First-principles data

Zr2SrBaO6 (space group P4/mmm); PBEsol; volume 14 Å³ per atom
W3NbSe8 (space group Pmm2); r2SCAN+D3(BJ); volume 21 Å³ per atom
GaP; PBEsol; volume 20 Å³ per atom [expt.: volume 20.24 Å³/atom (diffraction)]
Ni2FeOsB4 (space group Pm); PBE; volume 9 Å³ per atom